Calculated properties

Q: What does DFT-r2SCAN give for Al3 Cu1 Hf2 Ir2 Zr1 (Amm2)?
A: The bulk modulus is 167 GPa.

Task: estimate the DFT-r2SCAN result for the silver indium gallium sulfide Ag₂InGaS₄ (I4̄).
Answer: bulk modulus 63 GPa

As measured, MgSe (Fm-3m) has a bulk modulus of 62.8 GPa (powder, energy-dispersive X-ray diffraction under pressure).
Task: estimate the r2SCAN+rVV10 result for MgSe (Pmmn).
Answer: bulk modulus 32 GPa

Q: What does DFT-r2SCAN give for SrFeGe3 (I4mm)?
A: The bulk modulus is 69 GPa.

Task: estimate the DFT-r2SCAN result for As1 F1 Mn1 Sr1 (P4/nmm).
Answer: bulk modulus 58 GPa

Task: estimate the DFT-r2SCAN result for the nickel palladium arsenide NiPd₃As₈ (R3̄).
Answer: bulk modulus 123 GPa

Task: estimate the DFT-r2SCAN result for the strontium zirconium nitride SrZrN₂ (R3̄m).
Answer: bulk modulus 162 GPa

Task: estimate the DFT-r2SCAN result for intermetallic CeAu₃Al₇ (R3̄c).
Answer: bulk modulus 107 GPa

Task: estimate the DFT-r2SCAN result for the silver cobalt selenide AgCoSe₄ (P2/m).
Answer: bulk modulus 49 GPa

Q: What does DFT-r2SCAN give for the bismuth aluminum iridium oxide BiAlIrO₆ (P3̄1c)?
A: The bulk modulus is 139 GPa.

Q: What does DFT-r2SCAN give for intermetallic Cu₆ZnGa₂ (C2/m)?
A: The bulk modulus is 142 GPa.

Q: What does DFT-r2SCAN give for intermetallic Mg₄PdPt₂Ag (R3̄m)?
A: The bulk modulus is 108 GPa.

Q: What does r2SCAN+rVV10 give for the manganese indium zirconium selenide MnIn₂Zr₂Se₆ (C2/m)?
A: The bulk modulus is 36 GPa.

Task: estimate the DFT-r2SCAN result for Ba1 Ca1 O8 S2 (P3̄m1).
Answer: bulk modulus 58 GPa

Task: estimate the DFT-r2SCAN result for the yttrium gold aluminum germanide Y₂AuAl₆Ge₄ (R3̄m).
Answer: bulk modulus 87 GPa

Q: What does DFT-r2SCAN give for the strontium indium oxide Sr₂In₂O₅ (C2/m)?
A: The bulk modulus is 126 GPa.

Task: estimate the DFT-r2SCAN result for Mg2Pt8Sb (P4/mmm).
Answer: bulk modulus 194 GPa

Q: What does DFT-r2SCAN give for the chromium silicide CrSi (P2₁3)?
A: The bulk modulus is 160 GPa.

Q: What does r2SCAN+rVV10 give for the barium bismuth sulfide BaBi₂S₄ (Cc)?
A: The bulk modulus is 28 GPa.

Task: estimate the r2SCAN+U result for Ba3 Fe2 O9 Te1 (P6₃mc).
Answer: bulk modulus 122 GPa

Q: What does DFT-r2SCAN give for the lanthanum copper zinc germanide La₂Cu₃ZnGe₄ (P4̄m2)?
A: The bulk modulus is 97 GPa.

Task: estimate the DFT-r2SCAN result for the scandium germanide Sc₃Ge₇ (Cmmm).
Answer: bulk modulus 86 GPa

Task: estimate the DFT-r2SCAN result for intermetallic FeNi₆Pd₂ (C2/m).
Answer: bulk modulus 203 GPa

Q: What does r2SCAN+rVV10 give for YInTeSe (R3m)?
A: The bulk modulus is 32 GPa.

Task: estimate the DFT-r2SCAN result for the hafnium zinc nitride Hf₃ZnN (Cmcm).
Answer: bulk modulus 162 GPa

Task: estimate the DFT-r2SCAN result for La2TiS5 (Pnma).
Answer: bulk modulus 88 GPa

Q: What does DFT-r2SCAN give for the scandium palladium silicide Sc₂Pd₂Si (C2/c)?
A: The bulk modulus is 127 GPa.

Task: estimate the DFT-r2SCAN result for the barium strontium fluoride BaSr₂F₇ (C2/m).
Answer: bulk modulus 60 GPa

Task: estimate the DFT-r2SCAN result for intermetallic Mg₂Rh₃In (Cmmm).
Answer: bulk modulus 144 GPa

Q: What does DFT-r2SCAN give for B2 Ba1 N1 Rh2 (I4/mmm)?
A: The bulk modulus is 171 GPa.

Task: estimate the DFT-r2SCAN result for Ca3PdZn8 (R-3m).
Answer: bulk modulus 69 GPa

Task: estimate the DFT-r2SCAN result for intermetallic TiMo₅ (C2/m).
Answer: bulk modulus 244 GPa